First-principles data

Ba₂LaRuO₆ (space group R3̄), under uniaxial strain of -1% in the [112̄0] direction; WC (remark: not the ground state); maximum local spin moment 1.858 μB; vs lab value: unstrained Ba2LaRuO6 (P-1): ordered moment = 1.96 μB (powder, for Ru, neutron diffraction)
Cs₂KCuF₆ double perovskite, -1.6% isotropic strain within the (111) plane; AK13; maximum local spin moment 1.122 μB
Ba₂FeTaO₆ (space group Fm3̄m); TASK (remark: not the ground state); maximum local spin moment 4.251 μB
CrSiTe3 (space group R-3); LDA; maximum local spin moment 2.988 μB; vs lab value: ordered moment = 2.86 μB (layered rhombohedral, single crystal, for Cr, 2 K, dc magnetization)
NaCeOsH6 (space group F-43m), at 8 GPa; HISS; maximum local spin moment 0.946 μB
SrTiF5 (space group C2/c), at 6 GPa; PBEsol+SOC; maximum local spin moment 0.875 μB; maximum absolute m_orb over all atomic sites 0.035 μB
CaInVF₆ (space group P312), under uniaxial strain of -0.75% in the [0001] direction; WC; maximum local spin moment 1.808 μB
CuSiO₃ (space group Pmma); rVV10 (remark: not the ground state); maximum local spin moment 0.665 μB
CaMnBr₆ (space group C2); DD-r²SCANH; maximum local spin moment 3.626 μB
BaIrPdO6 (space group P312); MS1; maximum local spin moment 1.396 μB
CaVO₃ (space group Cmcm); r²SCAN (remark: doubtful: two programs disagree under PBEsol); maximum local spin moment 0.794 μB
MnCoSe₂ (space group P4̄m2); HSE06 (remark: doubtful); maximum local spin moment 4.093 μB